crystal, symmetry, system, functional, remark, result, experiment
triclinic CH3N3O2Se, "P-1, No. 2", at 4 GPa, rVV10, -, theoretical Eg (direct) 3.036 eV, -
CaIr2In2, I4/mmm, "+3% uniaxial strain along [001], other dimensions held", r2SCAN meta-GGA, -, "near-Fermi-level density of states (DOS, window half-width ≈ 0.2 eV) 0.439 states/eV per atom; applied uniaxial stress (σ > 0 for tension) 5.104 GPa", -
cubic SrMnSn3, "Pm-3m, No. 221", -, HSE06 hybrid DFT, not the ground state, cell volume per atom 29.0 Å3/atom, -
hexagonal SiHBr3, "P6_3, No. 173", -, vdW-DF-cx, doubtful: it relaxed to a cell whose proportions differ from the given one's by over 8%; without LO-TO splitting, top zone-centre optical mode 2198 cm⁻¹, -
Hf3Mn4Al, R-3m, -, PET-OMat-S (machine-learned potential), without LO-TO splitting, top zone-centre optical mode 287 cm⁻¹, -
monoclinic CdZn4Se3Te2, "Cm, No. 8", -, MACE-MPA-0 (machine-learned potential), -, cell volume per atom 27.2 Å3/atom, -
C20H12F2N4O4, Cc, -, rVV10, -, mass per unit volume 1.653 g/cc; mean nearest-neighbor separation 1.185 Å; unit-cell edge length a 10.16 Å; lattice constant b 9.508 Å; unit-cell edge length c 17.32 Å; lattice parameter β (conventional cell) 99.88 °, -
SnGeSi4N8, I-4, -, DFT (PBEsol), -, "C33 275.0 GPa; C44 154.9 GPa; polycrystalline Poisson's ratio ν (Hill average) 0.291; theoretical Vickers hardness (Hv, empirical model) 16.32 GPa; vL (polycrystal) 8.940 km/s; polycrystalline transverse sound velocity 4.855 km/s", -
cubic PbTi2RuO6, "Fm-3m, No. 225", at 8 GPa, optB86b-vdW, -, "near-Fermi-level density of states (DOS, window half-width ≈ 0.2 eV) 0.355 states/eV per atom; spin polarization P close to the Fermi level -99.99 %; maximum local spin moment 3.311 Bohr magnetons", -
monoclinic SnCd7Se4Te4, "Pm, No. 6", -, rev-vdW-DF2, -, "near-Fermi-level density of states (DOS, window half-width ≈ 0.4 eV) 0.203 states/eV per atom", -
PdNi3, C2/m, no spin, HISS, -, theoretical bandgap 0.00 eV, -
hexagonal CdTe, -, -, PET-OMat-S+D3(BJ) (machine-learned potential), -, cell volume per atom 34.7 Å3/atom, CdTe (F-43m): volume 34.01 Å³/atom (diffraction)
δ-TiH2, Fm-3m, "+2% uniaxial strain along [110], other dimensions held", r2SCAN meta-GGA, -, theoretical bandgap 0.00 eV, "unstrained TiH2 (Fm-3m): band gap 0 eV (metallic, no gap)"
Sr2Ni4Mg3Zn3, Cmmm, -, DFT (PBEsol), -, formation energy from the elements -0.11 eV/atom, -
trigonal TiMo3Co8, "P3m1, No. 156", -, DFT (PBEsol), -, cell volume per atom 11.6 Å3/atom, -
monoclinic Cu2GeSe3, "Cm, No. 8", -, vdW-DF3-opt2, -, "near-Fermi-level density of states (DOS, window half-width ≈ 0.4 eV) 0.431 states/eV per atom", -